Simulation summary

[HSE] LiBePdBr5 (Cm): computed smallest direct gap = 2.13 eV
[HSE] CsBiGe₂O₆ (Pm, monoclinic): computed smallest direct gap = 4.78 eV
[HSE] H2Si2O3 (Fdd2): computed smallest direct gap = 8.40 eV
[HSE] Na₃SbSe₃ (P2₁3, cubic): computed smallest direct gap = 2.79 eV
[HSE] boron oxyfluoride (BOF) (Pca2₁, orthorhombic): computed smallest direct gap = 11.19 eV
[HSE] TlGa(BO₃)₂ (R-3, rhombohedral): computed smallest direct gap = 4.06 eV
[HSE] Rb2UHfO6 (P4/mmm): computed smallest direct gap = 3.40 eV, computed E_gap with SO coupling = 3.09 eV
[HSE06+D3] silver bromide (AgBr) (P4/nmm, tetragonal): computed smallest direct gap = 2.70 eV, density ρ = 6.66 g/cc [measured: AgBr (face centered cubic, Fm-3m): density 6.47 g/cm³; AgBr (phase not stated): smallest direct gap 4.44 eV (4.2 K, exciton peak plus binding energy, optical absorption)]
[HSE] CsBi₂ClF₆ (Imm2, orthorhombic): computed smallest direct gap = 5.69 eV
[HSE] NaPbLaCl₆ (sodium lead lanthanum chloride) (P3, trigonal): computed smallest direct gap = 5.39 eV
[HSE] K₂Ta₃Br₉ (potassium tantalum bromide) (C2/m, monoclinic): computed smallest direct gap = 1.79 eV
[HSE] SmSI-type hafnium nitride chloride: computed smallest direct gap = 3.63 eV [measured: smallest direct gap 4.0 eV (powder, optical spectroscopy)]